First-principles data

C$_{10}$H$_{8}$Br$_{2}$F$_{2}$Sb$_{2}$Pt (P$\bar{1}$), +1% biaxial strain in the (100) plane
functional: r²SCAN+D3(BJ)
strain energy: 0.224 meV/atom
mean in-plane stress σ$_{∥}$ (positive = tensile): 0.261 GPa

LaOsSbO$_{6}$ (P312)
functional: vdW-DF-cx
largest on-site spin moment: 1.394 μB

RbAuF$_{6}$ (R$\bar{3}$), +1% biaxial strain in the (0001) plane
functional: r2SCAN
V/N: 15.9 Å^3/atom

AsSbSeTe$_{2}$ (C2), at 3 GPa
functional: PBEsol
a-axis lattice constant: 10.02 Å
cell parameter along the b axis: 7.498 Å
c: 7.134 Å
crystallographic density D$_{x}$: 6.868 g/cc
average nearest-neighbour interatomic distance: 2.633 Å
minimum distance from Se to its nearest neighbors: 2.443 Å

Bi$_{2}$GeO$_{5}$ (Cmc2$_{1}$), -1.2% uniaxial strain along [010]
functional: MACE-MPA-0 (machine-learned potential)
V/N: 15.1 Å^3/atom
observed: unstrained Bi2GeO5 (Cmc21): volume = 14.46 Å³/atom (diffraction)

La$_{2}$Co$_{2}$Ge (R$\bar{3}$m)
functional: r²SCAN+rVV10
E$_{form}$: -0.21 eV atom⁻¹

MoAu3 (R-3m)
functional: PBEsol
softest optical mode frequency at q = 0 (negative if unstable): 41.77 cm⁻¹

Ag$_{2}$Cu$_{2}$Al (Imm2), -1% uniaxial strain along [100]
functional: PBEsol
calculated bandgap energy: 0.00 eV

Ti$_{2}$Co$_{4}$GaAl (P4/mmm)
functional: MACE-MPA-0 (machine-learned potential)
remark: without LO-TO splitting
maximum zone-center phonon frequency (no LO-TO splitting): 351 cm⁻¹

Mg2STe (Pmc21)
functional: PBEsol
V/N: 27.4 Å^3/atom

Ga$_{5}$N$_{3}$PAs (Imm2)
functional: PET-MAD-S 1.6 (machine-learned potential)
Debye temperature from elastic wave velocities: 463.9 K

Mo$_{2}$CoNiSi$_{2}$ (F$\bar{4}$3m)
functional: r2SCAN
crystallographic density D$_{x}$: 7.181 g/cc
average nearest-neighbour interatomic distance: 2.365 Å
a-axis lattice constant: 11.06 Å
mean bond length between the Co site and its 8 nearest neighbours: 2.392 Å

Sc$_{3}$Pd$_{2}$Sn$_{4}$ (P$\bar{6}$)
functional: HISS+SOC
V/N: 21.0 Å^3/atom

Mo$_{3}$S$_{4}$Se$_{2}$ (P3m1)
functional: rev-vdW-DF2
E$_{form}$: -0.90 eV atom⁻¹

HfZr$_{7}$C$_{4}$N (R3m)
functional: LDA
calculated bandgap energy: 0.00 eV

CoCu$_{2}$Al$_{4}$ (R$\bar{3}$m)
functional: HSE06
net magnetic moment μ: 0.27 μB/atom

MoO$_{3}$ (Cmcm), +2% uniaxial strain along [100]
functional: HSE06
calculated minimum vertical band gap: 1.816 eV
observed: MoO3 (orthorhombic alpha-MoO3, Pnma): smallest direct gap = 3.2 eV (nanostructure, diffuse reflectance spectroscopy)

NiRhF6 (P312)
functional: TPSS
net magnetic moment μ: 0.38 μB/atom

Ga2AlPAs2 (P3m1), at 3 GPa
functional: mTASK
m$_{h}$* (harmonic average over directions): 0.231 m_0

Ba$_{4}$PtPd (C2/m)
functional: r²SCAN+rVV10
E$_{form}$: -0.54 eV atom⁻¹

Ir$_{3}$AgCu$_{4}$ (Cm), +1% biaxial strain in the (001) plane, other dimensions held
functional: r2SCAN
near-Fermi-level density of states (DOS, window half-width ≈ 0.2 eV): 1.031 states/eV per atom
strain energy: 3.829 meV/atom
mean in-plane stress σ$_{∥}$ (positive = tensile): 4.354 GPa

CdGa4Bi4Se (R3m), at 4 GPa
functional: PBEsol+D3
calculated bandgap energy: 0.00 eV

BaPb$_{5}$ (P6/mmm)
functional: WC
calculated bandgap energy: 0.00 eV

Fe$_{2}$CuAl$_{2}$Ga (I4/mmm)
functional: PET-OMat-S (machine-learned potential)
V/N: 12.4 Å^3/atom